Calculated properties

[PBEsol+SOC] UAl2 (space group Fd-3m), +1% uniaxial strain along [001]: net spin moment = 0.65 μ_B/atom
[DFT-PBEsol] Cr2SnC (space group R3m): net spin moment = 0.46 μ_B/atom
[DFT-PBEsol] VRhCoNi (space group Pmmm), on the lattice of VRhCoPt (remark: doubtful): net spin moment = 0.20 μ_B/atom
[DFT-r2SCAN] tetragonal Ce₂Ir₃PdSi₄ (space group P4̄m2), P = 7.5 GPa: net spin moment = 0.13 μ_B/atom
[DFT-PBEsol] BaLaNiRuO6 (space group I-4) (remark: doubtful: a missing or small moment may come from starting with too little spin, or none): net spin moment = 0.17 μ_B/atom
[LAK] orthorhombic NbMoTi₂O₈ (space group C222): net spin moment = 0.25 μ_B/atom
[AM05] trigonal MnCo₃Al₂ (space group P3̄m1), uniaxial [0001] strain of +3%: net spin moment = 0.68 μ_B/atom
[LDA+SOC] α-iron, uniaxial [111] strain of -1.6%: net spin moment = 2.02 μ_B/atom; vs measured: unstrained Fe (bcc, Im-3m): saturation moment per atom = 2.219 μB
[DFT-PBEsol] Hf2MnAu9 (space group P4/mmm), on the lattice of Nb2MnAu9 (remark: doubtful): net spin moment = 0.39 μ_B/atom
[DFT-r2SCAN] orthorhombic CoNi₅ (space group Amm2): net spin moment = 0.93 μ_B/atom
[DFT-r2SCAN] monoclinic V₃Pd₇ (space group C2/m), AFM stacking of FM (010) layers: net spin moment = 0.00 μ_B/atom
[MS1] trigonal HfMn₃Zn₈ (space group P3m1): net spin moment = 0.84 μ_B/atom
[DFT-HSE06] orthorhombic Fe₄CoNi₂ (space group Fmm2), +3% (001) biaxial strain, out-of-plane dimension fixed: net spin moment = 2.17 μ_B/atom
[OFR2] tetragonal Co₅AlSi₄ (space group P4/mmm): net spin moment = 0.38 μ_B/atom
[DFT-r2SCAN] tetragonal Cs₂NiF₅ (space group P4/mmm): net spin moment = 0.00 μ_B/atom
[AM05] monoclinic CoPd₂ (space group C2/m), AFM stacking of FM (010) layers: net spin moment = 0.00 μ_B/atom
[DFT-PBEsol] triclinic Sc₁₀CoRu (space group P1̄): net spin moment = 0.02 μ_B/atom
[DFT-HSE06] FeAlGe (space group I4mm): net spin moment = 0.33 μ_B/atom
[DFT-PBEsol] orthorhombic Fe₇Ni (space group Pmmm), biaxial ε_∥ = -2%, (100) plane: net spin moment = 2.09 μ_B/atom
[r2SCAN+rVV10] hexagonal RhCo₃ (space group P6̄m2), uniaxial [0001] strain of +1%: net spin moment = 1.50 μ_B/atom
[DFT (LDA)] cubic MnIr₂Zn (space group Fm3̄m) (remark: not the ground state): net spin moment = 0.77 μ_B/atom
[DFT-r2SCAN] orthorhombic Co₅Al₂In (space group Cmmm): net spin moment = 0.76 μ_B/atom
[r2SCAN+rVV10] tetragonal NiFe (space group P4₂/mmc), relaxed from Pmmm: net spin moment = 1.78 μ_B/atom; vs measured: Fe0.5Ni0.5 (alloy, Fm-3m): saturation moment per atom = 1.65 μB (magnetisation)
[DFT-r2SCAN] Mn2NiMoO6 (space group R3), at 2 GPa (remark: doubtful): net spin moment = 0.80 μ_B/atom